First-principles data

* wurtzite CdSe (P63mc), +2% biaxial strain in the (10-10) plane: r²SCAN cell volume per atom 29.4 Å^3/atom; vs measured: unstrained CdSe (P63mc): volume = 28.05 Å³/atom (diffraction)
* Ba$_3$Sc$_2$ZrO$_9$ (P-3m1), under biaxial strain of +1.5% in the (11-20) plane: HSE06 cell volume per atom 14.9 Å^3/atom